Simulation summary

compound  symmetry  case  method  remark  result  measured
monoclinic HfCl4  P2/c, #13  -  LDA  -  volume 24.7 Å3/atom  volume 27.35 Å³/atom (diffraction)
rhombohedral ordered GaSe0.75S0.25  R3m, #160  +1.6% biaxial strain in the (0001) plane  PET-OMat-S+D3(BJ) (machine-learned potential)  -  volume 24.2 Å3/atom  -
h-BN  -  -  MS2  -  average electron effective mass 0.55 mₑ  -
rhombohedral CaHfO2F2  R3m, #160  -1.6% uniaxial strain along [11-20]  PET-OMAD-S (machine-learned potential)  -  volume 12.0 Å3/atom  -
trigonal Ge2SbInSe5  P3m1, #156  -  r2SCAN+rVV10  doubtful: the gap is so narrow that the bands may be crossed or inverted  computed band gap 0.09 eV  -
Mg2ZnO3  P3m1  -1.6% biaxial strain in the (0001) plane  LDA  -  volume 11.3 Å3/atom  -
monoclinic ordered Hf0.75Zr0.25O2  P2/m, #10  at 3 GPa  PBE  -  computed smallest direct gap 3.763 eV  -
zinc-blende CdSe  F-43m, #216  -  PBEsol+D3(BJ)  -  Poisson's ratio (Hill) 0.400; longitudinal acoustic velocity (polycrystalline average) 3.585 km s⁻¹; polycrystalline transverse sound velocity 1.462 km s⁻¹; Debye temperature from elastic constants 164.1 K  CdSe (P63mc): Poisson's ratio 0.37, longitudinal speed of sound 3.86 km/s (single crystal, 300 K, piezoelectrically active mode), transverse speed of sound 1.54 km/s (single crystal, 300 K, piezoelectrically active shear mode), Debye temperature 180 K
GeBi2Te4  -  sheet, +2% biaxial strain in its plane  PBE  doubtful  E_vac − E_VBM 5.38 eV  -
La4Ti3O12  R-3  -0.75% biaxial strain in the (0001) plane  PBEsol  -  unit-cell parameter a 5.490 angstrom; lattice parameter c 26.10 angstrom; mass density 6.515 g/cm^3; mean nearest-neighbour distance 2.009 angstrom; minimum first-shell distance around O 1.860 angstrom; maximum distance from O to its first-shell neighbors 2.072 angstrom  unstrained La4Ti3O12 (12R, R-3): a = 5.551, c = 26.178 Å
MoSSe  P63mc  +0.8% uniaxial strain along [1-100]  PBE+D3(BJ)  -  lowest q = 0 optical phonon frequency ν_opt (minus sign if imaginary) 32.85 cm⁻¹  -
orthorhombic Sc2AlN3  Immm, #71  -  PBE  -  volume 10.6 Å3/atom  -
tetragonal LaIrSi3  I4mm, #107  -  PW91  -  E_form -0.83 eV/atom  -
hexagonal WSe2  P6_3/mmc, #194  on the lattice of WS2  rVV10  -  computed smallest direct gap 1.452 eV  unstrained WSe2 (P63/mmc): smallest direct gap 1.62 eV (spectroscopic ellipsometry)
monoclinic ordered In0.8Ga0.2Sb  Cm, #8  +2.4% biaxial strain in the (001) plane, other dimensions held  PBE  -  mean nearest-neighbour distance 2.845 angstrom; minimum first-shell distance around In 2.898 angstrom; maximum distance from In to its first-shell neighbors 2.936 angstrom  -
fluorite-type CoSi2  Fm-3m, #225  +2% biaxial strain in the (001) plane  PET-OMat-S (machine-learned potential)  without LO-TO splitting  ω_max(Γ) 324 cm⁻¹  -
MgO  -  -0.8% uniaxial strain along [111]  PBE  -  computed smallest direct gap 5.104 eV  unstrained MgO (NaCl type, Fm-3m): band gap 8.0 eV
trigonal Ga2AlB3N6  P3m1, #156  -  PET-OMat-S (machine-learned potential)  -  bulk modulus K 235 GPa  -
monoclinic SnGeSi5C5  Cm, #8  +1% biaxial strain in the (001) plane  PET-MAD-S 1.6 (machine-learned potential)  -  volume 17.5 Å3/atom  -
tetragonal WNi  P4/mmm, #123  +0.8% biaxial strain in the (001) plane  r²SCAN  without LO-TO splitting  ω_max(Γ) 218 cm⁻¹  -
MgZnGe2O6  R3  +2% biaxial strain in the (0001) plane, other dimensions held  PBEsol  -  mean nearest-neighbour distance 1.929 angstrom; minimum first-shell distance around Zn 2.010 angstrom; maximum distance from Zn to its first-shell neighbors 2.010 angstrom  -
hexagonal ZnCdAsCl  P-6m2, #187  -  PBEsol  -  computed band gap 0.00 eV  -
Tl2ZnZrS4  C2/m  +2% biaxial strain in the (001) plane  PBE  -  unit-cell parameter a 15.33 angstrom; unit-cell parameter b 3.788 angstrom; lattice parameter c 6.713 angstrom; mass density 5.942 g/cm^3; mean nearest-neighbour distance 2.665 angstrom; minimum first-shell distance around Tl 3.000 angstrom  -
rhombohedral CoPt2Ni  R-3m, #166  -  EAM (force field)  -  elastic stiffness c44 57.25 GPa; Poisson's ratio (Hill) 0.371; longitudinal acoustic velocity (polycrystalline average) 4.304 km s⁻¹; polycrystalline transverse sound velocity 1.948 km s⁻¹; Debye temperature from elastic constants 279.7 K  -